{"compound": "KEuSiS4", "space_group": "P21", "method": "AM05", "spin moment of Eu [μB]": 6.36}
{"compound": "Heusler GaVNi2", "method": "B3LYP", "magnetic moment [μB/atom]": 0.1}
{"compound": "sulvanite-type NbCu3Se4", "method": "revTPSS", "volume [Å³/atom]": 22}
{"compound": "zinc-blende CdTe", "method": "vdW-DF-cx", "lattice constant a [Å]": 6.513, "measured": "a = 6.48 Å (zincblende, 300 K)"}
{"compound": "spinel Co3S4", "method": "AM05", "lattice constant a [Å]": 9.140, "measured": "a = 9.401 Å (linnaeite, spinel type, 298 K, X-ray diffraction)"}
{"compound": "ZnLiP", "space_group": "F-43m", "method": "PBEsol", "calculated least direct gap [eV]": 1.65}
{"compound": "YbP", "space_group": "Fm-3m", "method": "PBE+D3", "spin moment of Yb [μB]": 0.00, "measured": "ordered moment 0.79 μB (for Yb)"}
{"compound": "AuTeI", "space_group": "P21/c", "method": "rVV10", "formation energy [eV/atom]": -0.1}
{"compound": "brucite MgO2H2", "method": "B3LYP", "isotropic shear modulus [GPa]": 29.2, "isotropic Young's modulus [GPa]": 68.6, "isotropic Poisson's ratio": 0.176, "elastic constant C11 [GPa]": 154, "elastic constant C12 [GPa]": 43.3, "elastic constant C13 [GPa]": 5.5, "measured": "shear modulus 33.4 GPa (Brillouin elastic constants), C11 156.7 GPa (brucite, trigonal, single crystal, 300 K, Brillouin scattering), C12 44.4 GPa (brucite (CdI2-type, trigonal), single crystal, 300 K, Brillouin spectroscopy), C13 12 GPa (brucite, trigonal, single crystal, 300 K, Brillouin scattering)"}
{"compound": "KAl3(SO4)2(OH)6", "space_group": "R-3m", "method": "PBE0", "elastic constant C33 [GPa]": 58.8, "elastic constant C44 [GPa]": 36.8, "elastic constant C66 [GPa]": 67.7}
{"compound": "rock-salt CsH", "method": "PBE", "formation energy [eV/atom]": -0.2, "measured": "formation enthalpy -11.92 kcal/mol (298 K, reaction calorimetry with HCl)"}
{"compound": "skutterudite Ru4LaSb12", "method": "LDA", "volume [Å³/atom]": 23}
{"compound": "BiPS4", "space_group": "Ibca", "method": "revPBE", "formation energy [eV/atom]": -0.3}
{"compound": "SrAuSi3", "space_group": "I4mm", "method": "r2SCAN", "lattice constant a [Å]": 4.420, "lattice constant c [Å]": 9.936, "measured": "a = 4.409, c = 9.947 Å"}
{"compound": "CuRb2Cl4", "space_group": "Cmce", "method": "RPBE", "magnetic moment [μB/atom]": 0.1}
{"compound": "Mn15Si26", "space_group": "I-42d", "method": "r2SCANh", "remark": "in its own antiferromagnetic order", "magnetic moment [μB/atom]": 0.0}
{"compound": "Cr3Si-type AlMo3", "method": "HSE06+D3", "formation energy [eV/atom]": -0.3}
{"compound": "cubic ZnS", "method": "r2SCAN", "formation energy [eV/atom]": -1.0, "measured": "formation enthalpy -206 kJ/mol (sphalerite, 298 K)"}
{"compound": "scheelite-type SrMoO4", "space_group": "I41/a", "method": "PBE0", "remark": "without LO-TO splitting", "highest zone-center phonon [cm-1]": 934, "measured": "highest zone-centre phonon 887 cm⁻¹ (powder, Raman)"}
{"compound": "Al4W", "space_group": "Cm", "method": "PBE", "volume [Å³/atom]": 16}
{"compound": "Zr2Nd2O7", "space_group": "Fd-3m", "method": "revPBE", "remark": "4f levels left out", "calculated least direct gap [eV]": 3.66}
{"compound": "full-Heusler MnRu2Si", "method": "r2SCAN+rVV10", "cohesive energy [eV per atom]": 6.00}
{"compound": "V3LiO8", "space_group": "P21/m", "method": "PBE", "remark": "without LO-TO splitting", "highest zone-center phonon [cm-1]": 1024}
{"compound": "spinel LiTi2O4", "space_group": "Fd-3m", "method": "r2SCAN+U", "spin moment of Ti [μB]": 0.59}
{"compound": "Sr2Si5N8", "space_group": "Pmn21", "method": "HSE06+D3", "calculated least direct gap [eV]": 4.57, "measured": "optical gap 4.4 eV (approximate, reflection spectrum)"}
{"compound": "rhombohedral TaAgO3", "space_group": "R3c", "system": "with r2SCAN cell and atomic positions", "method": "G0W0 from HSE06", "calculated least direct gap [eV]": 4.08}
{"compound": "fluorite-type TiH2", "method": "AM05", "magnetic moment [μB/atom]": 0.0}
{"compound": "VMg2BiO6", "space_group": "Pnma", "method": "r2SCAN0", "remark": "of the electrons alone, at long wavelengths", "refractive index": 1.86, "birefringence": 0.128}
{"compound": "diamond cubic Si", "method": "PBEsol", "remark": "without LO-TO splitting", "highest zone-center phonon [cm-1]": 509, "measured": "highest zone-centre phonon 520 cm⁻¹ (diamond cubic, single crystal, micro-Raman)"}
{"compound": "RhAs3", "space_group": "Im-3", "method": "r2SCAN+D4", "formation energy [eV/atom]": -0.5}
{"compound": "chalcopyrite AlCuS2", "method": "PBEsol, at 300 K with vibrations, on the crystal relaxed again in that", "volume [Å³/atom]": 18, "measured": "volume 18.57 Å³/atom (diffraction)"}
{"compound": "ZrS3", "space_group": "P21/m", "method": "HSEsol", "highest phonon at Γ with LO-TO splitting [cm⁻¹]": 558}